| formula | symmetry | system | functional | remark | result | experiment |
|---|---|---|---|---|---|---|
| GaCuSiO4 | Cc | under biaxial strain of +3% in the (001) plane | r²SCAN | - | strain energy Es 10.71 meV atom⁻¹; mean in-plane normal stress in the tension-positive convention 4.821 GPa | - |
| Li2BaS2 | P-3m1 | - | GGA-PBE | - | hole conductivity effective mass (directional harmonic mean) 0.676 mₑ | - |
| Sn2Ge3Te5 | C2/m | +1.5% biaxial strain in the (001) plane, other dimensions held | MACE-MPA-0 (machine-learned potential) | - | strain energy Es 4.339 meV atom⁻¹; mean in-plane normal stress in the tension-positive convention 1.537 GPa | - |
| PbGe11 | P3m1 | - | GGA-PBE | - | volume per atom 25.3 Å³ per atom | - |
| Zr2S2SeTe | Pm | - | PBE+D3(BJ) | - | volume per atom 24.3 Å³ per atom | - |
| W2SnS3Se3 | - | freestanding sheet | r²SCAN | doubtful | vacuum work function 5.71 eV | - |
| Zn4S3Se | P3m1 | - | GGA-PBE | - | formation enthalpy -0.79 eV per atom | - |
| PbAuYMg | F-43m | under biaxial strain of -1% in the (001) plane | GGA-PBE | without LO-TO splitting | highest Γ-point phonon frequency 170 1/cm | - |
| BeZn2Se3 | Immm | - | GGA-PBEsol | - | volume per atom 17.1 Å³ per atom | - |
| Al2GaN3 | Cmc2_1 | strained +4.5% in shear between [010] and [100] | mBJ | - | calculated lowest direct band-gap energy E_dir 4.488 eV | Al2GaN3 (alloy, P63mc): band gap = 4.87 eV (film, optical transmittance and reflectance) |
| Al2YBN4 | Pm | - | GGA-PBE | - | density 3.872 g/cm³; average nearest-neighbor distance 1.782 angstrom; cell parameter a 4.992 angstrom; b 3.250 angstrom; unit-cell parameter c 5.545 angstrom; lattice angle β of the conventional cell 91.10 degrees | - |
| PbGaO2 | P6_3/mmc | - | MACE-MPA-0 (machine-learned potential) | without LO-TO splitting | highest Γ-point phonon frequency 737 1/cm | - |
| Al2Sc3N5 | C2/m | under biaxial strain of -3% in the (100) plane | GGA-PBEsol | - | calculated band gap Eg 0.21 eV | - |
| Al4Se3S | P3m1 | - | PET-OMAD-S+D3(BJ) (machine-learned potential) | without LO-TO splitting | highest Γ-point phonon frequency 466 1/cm | - |
| ZrSiO4 | Cmmm | - | GGA-PBEsol | without LO-TO splitting | highest Γ-point phonon frequency 835 1/cm | ZrSiO4 (zircon, tetragonal, I41/amd): highest zone-centre phonon = 1008 cm⁻¹ (Raman spectroscopy) |
| strontium digallide | P6/mmm | - | LDA | - | formation enthalpy -0.53 eV per atom | - |
| YAuO2 | P4mm | - | r²SCAN | - | mean Fermi speed 2.300 10⁵ m/s | - |
| Zn4SiGe3N8 | P1 | +1.2% axial strain in the [010] direction | r2SCAN+D3(BJ) | - | hole conductivity effective mass (directional harmonic mean) 1.244 mₑ; strain energy Es 1.025 meV atom⁻¹; uniaxial stress (+ tensile, − compressive) 2.380 GPa | - |
| Sn5GeSi4 | Imm2 | - | PET-OMat-S (machine-learned potential) | - | volume per atom 28.2 Å³ per atom | - |
| ZrCu2P2 | P-3m1 | +1.2% axial strain in the [0001] direction | PET-OMAD-S (machine-learned potential) | - | volume per atom 15.1 Å³ per atom | - |
| Pb3Sn | P3m1 | P = 0.5 GPa | LDA | - | volume per atom 37.2 Å³ per atom | - |
| Zn4S3Te | Cm | P = 8 GPa | Stillinger-Weber (force field) | - | volume per atom 20.4 Å³ per atom | - |
| Co2GeSi | P21 | +2.25% shear strain between [010] and [001] | LDA | - | calculated band gap Eg 0.00 eV | - |
| thallium iodide | Fm-3m | under biaxial strain of +1% in the (001) plane, other dimensions fixed | PET-OMat-S (machine-learned potential) | - | strain energy Es 0.967 meV atom⁻¹; mean in-plane normal stress in the tension-positive convention 0.332 GPa | - |
| IrTi3Si4 | Pm | -3% [001] uniaxial strain, lateral dimensions fixed | r²SCAN | - | average DOS within approximately ±0.2 eV of the Fermi level 0.451 states/eV per atom | - |
| Fe | Im-3m | spins alternating (001) planes | GGA-PBEsol | doubtful: it includes the strain energy of another functional's geometry | E − EFM (reference started ferromagnetic) 448.1 meV per Fe atom | - |
| In3GaP3Sb | Pmm2 | - | PET-MAD-S 1.6 (machine-learned potential) | - | formation enthalpy -0.31 eV per atom | - |
| PtCo6Fe | P4/mmm | - | SCAN | - | average DOS within approximately ±0.2 eV of the Fermi level 0.735 states/eV per atom; DOS spin polarization near EF -60.24 %; largest on-site spin moment 2.806 μ_B | - |
| Ti3NbO8 | C2/m | under biaxial strain of +1.5% in the (001) plane | GGA-PBE | - | net magnetization 0.06 μ_B/atom | - |
| Pb2ScZr | Pmmm | - | PET-OMat-S (machine-learned potential) | - | K0 65 GPa | - |
| Ca2TiMnO6 | P4/mmm | - | GGA-PBEsol | not the ground state | largest on-site spin moment 2.251 μ_B | - |
| Ga2InP2Sb | Imm2 | - | r2SCAN+rVV10 | - | volume per atom 24.3 Å³ per atom | - |